Calculated properties

trigonal GeSc$_{4}$Te$_{7}$ in P-3m1, no. 164 | optB88-vdW | Debye temperature (elastic): 227.8 K
trigonal InAl$_{2}$Sc$_{3}$N$_{6}$ in P31m, no. 157 | DFT-PBEsol | Debye temperature (elastic): 525.5 K
rhombohedral MgCO$_{3}$ in R-3c, no. 167, with the lattice vectors of MgSiO$_{3}$ | DFT-PBEsol | Debye temperature (elastic): 816.2 K; vs expt.: unstrained MgCO3 (R-3c): Debye temperature = 746.8 K (single crystal, 298 K, from elastic constants, Hill average from single-crystal elastic constants, ultrasonic pulse)
monoclinic ordered Sn$_{0.625}$Ge$_{0.125}$Si$_{0.25}$ in Cm, no. 8 | GFN1-xTB (tight binding) | Debye temperature (elastic): 209.8 K
orthorhombic NbBiSr$_{2}$O$_{6}$ in Amm2, no. 38 | DFT-PBE | Debye temperature (elastic): 208.2 K
tetragonal Al$_{5}$N$_{4}$As in I-4, no. 82 | DFT-PBEsol | Debye temperature (elastic): 703.5 K
rhombohedral ordered In$_{0.5}$Al$_{1.5}$O$_{3}$ in R3, no. 146 | DFT-r2SCAN | Debye temperature (elastic): 769.8 K
tetragonal AlZrC$_{2}$ in P4/mmm, no. 123 | DFT-PBE | Debye temperature (elastic): 665.7 K
trigonal ordered ZnSe$_{0.5}$Te$_{0.5}$ in P3m1, no. 156 | DFT-PBE | Debye temperature (elastic): 236.8 K
monoclinic Ga$_{2}$InAl$_{5}$Sb$_{2}$As$_{6}$ in Pm, no. 6 | PET-MAD-S 1.6 (machine-learned potential) | Debye temperature (elastic): 314.1 K
AlGa4As5 in I-4 | GFN1-xTB (tight binding) | Debye temperature (elastic): 275.6 K
trigonal Mg$_{4}$S$_{2}$SeTe in P3m1, no. 156 | DFT-PBE | Debye temperature (elastic): 267.0 K
SiGe in P-6m2 | DFT-r2SCAN | Debye temperature (elastic): 465.6 K
MgGeN2 in R-3m | DFT-PBE | Debye temperature (elastic): 803.2 K
SrAl2TiO6 in P4/mmm | DFT-PBE | Debye temperature (elastic): 764.6 K
InGa2N3 in P3m1 | DFT-PBEsol | Debye temperature (elastic): 499.0 K
4H-Ag in P6$_{3}$/mmc, no. 194, initialized in the P63/mmc phase | PET-OMAD-S (machine-learned potential) | Debye temperature (elastic): 265.5 K; vs expt.: Ag (Fm-3m): Debye temperature = 225 K (compiled low-temperature limit)
RuAsP in Pmn21 | DFT-r2SCAN | Debye temperature (elastic): 561.9 K
dhcp Al | PBEsol+D3(BJ) | Debye temperature (elastic): 475.2 K; vs expt.: Al (phase not stated): Debye temperature = 405 K (78 to 293 K, diffraction, x-ray Debye-Waller factor)
tetragonal Al$_{3}$As$_{2}$Sb in I-4m2, no. 119 | DFT-PBEsol | Debye temperature (elastic): 339.1 K | reciprocal of the direction-averaged inverse hole effective mass: 0.205 m0
orthorhombic Ga$_{3}$PAs$_{2}$ in Imm2, no. 44 | GFN1-xTB (tight binding) | Debye temperature (elastic): 304.8 K
cubic Co in Fm-3m, no. 225 | DFT-PBEsol | Debye temperature (elastic): 539.2 K; vs expt.: Debye temperature = 410 K (cubic)
tetragonal RuNi in P4/mmm, no. 123, with the lattice vectors of NiFe | DFT-PBEsol | Debye temperature (elastic): 588.5 K
hexagonal WO$_{3}$ in P6/mmm, no. 191 | PET-OMAD-S (machine-learned potential) | Debye temperature (elastic): 557.5 K; vs expt.: WO3 (phase not stated): Debye temperature = 380 K (1 to 55 K, calorimetric, heat capacity)